First-principles data

monoclinic H₄ZnO₂Br₂ in C2/m, #12 was studied in HISS, where its theoretical minimum direct band gap equals 5.319 eV. cubic Ge₅Sb₃ in Pm3̄m, #221 was studied in AM05, where its bulk elastic modulus equals 71 GPa. When unstrained TiPd3 (Pm-3m) is measured, the volume is 13.94 Å³/atom (diffraction). Within AM05, L12 TiPd₃ (+1.5% (111) biaxial strain) is found to have an average volume per atom of 14.7 A^3/atom. Measurements on unstrained KBe2BO3F2 (R32) find an optical gap of 8.43 eV (UV absorption edge). rhombohedral KBe₂BO₃F₂ in R32, #155 (under biaxial strain of -2.25% in the (101̄0) plane, other dimensions fixed) was studied in HSE06, where its theoretical bandgap equals 8.31 eV. Within r²SCAN, L10 AuCu in P4/mmm (+2% uniaxial strain along [100], other dimensions held) (remark: doubtful) is found to have an E(ε) − E(0) of 3.066 meV/atom. Within HSE06+D3, rhombohedral CSbO₃ in R3̄m, #166 is found to have a ρ of 4.582 g/cc, an average nearest-neighbor distance ⟨d_NN⟩ of 1.516 Å, a lattice parameter along the a axis of 4.929 Å, a c-axis length of 18.78 Å and a Sb-site bond length averaged over the 6 nearest neighbours of 2.469 Å. Within HISS, monoclinic LaHS₂ in P2₁/m, #11 (remark: without LO-TO splitting) is found to have a top zone-centre optical mode of 2783 cm⁻¹. trigonal Ga₃SbN₃As in P3m1, #156 was studied in MACE-MPA-0 (machine-learned potential), where its minimum optical phonon frequency ω_min at the Γ point (imaginary modes negative) equals 39.90 cm⁻¹. Within PET-OMAD-S (machine-learned potential), rhombohedral Pb₂Cd₂S₃Se in R3̄m, #166 is found to have a C44 of 35.26 GPa, a Poisson's ratio (Hill) of 0.315, a polycrystalline longitudinal sound velocity of 3.674 km s⁻¹, a transverse acoustic velocity v_T in polycrystalline form of 1.909 km s⁻¹ and a θ_D^el of 222.9 K. tetragonal IrCuAl₄ in I422, #97 was studied in PET-OMat-S (machine-learned potential) (remark: without LO-TO splitting), where its top zone-centre optical mode equals 329 cm⁻¹. Within BEEF-vdW, PdTe5 in P2/m (+1.8% shear strain between [100] and [010]) is found to have a density of states within about 0.2 eV of the Fermi energy of 0.445 states/eV per atom, an E(ε) − E(0) of 0.532 meV/atom and a τ of 0.319 GPa. triclinic Cu₂TlAlSe₃S in P1, #1 was studied in r²SCAN, where its largest normal-mode wavenumber at the simulation cell's Brillouin-zone center equals 397.8 cm⁻¹ and its formation energy referenced to the I4̄ phases of Cu₂TlAlSe₄ and Cu₂TlAlS₄ equals 1.980 meV/atom. NbNi2 in Cmcm was studied in r²SCAN, where its formation energy equals -0.23 eV atom⁻¹. tetragonal MgTiCu₂ in P4/mmm, #123 was studied in PBEsol, where its density of states within about 0.2 eV of the Fermi energy equals 0.665 states/eV per atom, its ⟨v_F⟩ equals 3.714 10⁵ m/s, its spin polarization near the Fermi level equals 21.39 %, its modulus of rigidity (Hill average) equals 40.07 GPa, its Young's modulus E in the Hill approximation equals 105.8 GPa and its C11 equals 117.0 GPa. When SnS2 (P-3m1) is measured, the band gap is 2.1 eV (n-type). Within rev-vdW-DF2, SnS2 in P42/nmc is found to have a theoretical bandgap of 0.76 eV. When Cd0.8Hg0.2Te (alloy, F-43m) is measured, the band gap is 1.05 eV (300 K, optical transmission). Within MS-B86bl, rhombohedral ordered Cd₀.₈Hg₀.₂Te in R3m, #160 is found to have a theoretical minimum direct band gap of 0.317 eV.